Calculated properties

[Stillinger-Weber (force field)] Zn6S3SeTe2 (Pmm2): softest optical mode frequency at q = 0 (negative if unstable) = 43.31 cm⁻¹
[PBEsol] Ge3Si (R3m), +1.2% shear strain between [0001] and [11-20]: softest optical mode frequency at q = 0 (negative if unstable) = 64.56 cm⁻¹
[MACE-MPA-0 (machine-learned potential)] Sr2ZrRuO6 (I4/m): softest optical mode frequency at q = 0 (negative if unstable) = -44.27 cm⁻¹
[PET-OMAD-S+D3(BJ) (machine-learned potential)] Al2YScN4 (P-42m): softest optical mode frequency at q = 0 (negative if unstable) = 132.8 cm⁻¹
[MACE-MPA-0 (machine-learned potential)] CaKBr2I (Pmma): softest optical mode frequency at q = 0 (negative if unstable) = -40.50 cm⁻¹
[MACE-MPA-0 (machine-learned potential)] TiMo2 (P-3m1): softest optical mode frequency at q = 0 (negative if unstable) = 190.4 cm⁻¹
[r2SCAN] YSc2N3 (Cmcm): softest optical mode frequency at q = 0 (negative if unstable) = 105.9 cm⁻¹
[PBEsol] LaSO (Cmce), +1.5% [100] uniaxial strain, lateral dimensions fixed: softest optical mode frequency at q = 0 (negative if unstable) = 40.98 cm⁻¹
[SevenNet-l3i5 (machine-learned potential)] Co3Ti3Ge2Si (P-6): softest optical mode frequency at q = 0 (negative if unstable) = 87.95 cm⁻¹
[PBE] LiI (P63mc), +2.4% biaxial strain in the (0001) plane, other dimensions held: softest optical mode frequency at q = 0 (negative if unstable) = 34.69 cm⁻¹, ε∞ (isotropic average) = 3.078, orientationally averaged refractive index in the long-wavelength limit = 1.754, extraordinary minus ordinary refractive index = 0.014 [expt.: unstrained LiI (Fm-3m): refractive index = 1.955 (at 589.3 nm); unstrained LiI (phase not stated): electronic permittivity = 3.8 (4 K)]
[MACE-MPA-0 (machine-learned potential)] NbCoTe2, sheet, +1% biaxial strain in its plane: softest optical mode frequency at q = 0 (negative if unstable) = 21.66 cm⁻¹
[CHGNet 0.3.0 (machine-learned potential)] β-quartz SiO2, -0.5% [0001] uniaxial strain: softest optical mode frequency at q = 0 (negative if unstable) = -29.16 cm⁻¹
[PBEsol] Mg2AsI (R3m): softest optical mode frequency at q = 0 (negative if unstable) = 39.68 cm⁻¹
[MACE-MPA-0 (machine-learned potential)] NbV2CN2 (Pm): softest optical mode frequency at q = 0 (negative if unstable) = 49.19 cm⁻¹
[PET-OMat-S (machine-learned potential)] ordered Ge0.2Si0.8C (I-4m2): softest optical mode frequency at q = 0 (negative if unstable) = 179.2 cm⁻¹
[PET-MAD-S 1.6 (machine-learned potential)] PbSnSi2P2As2 (Cm) (remark: doubtful: it relaxed to a cell whose proportions differ from the given one's by over 8%): softest optical mode frequency at q = 0 (negative if unstable) = 24.39 cm⁻¹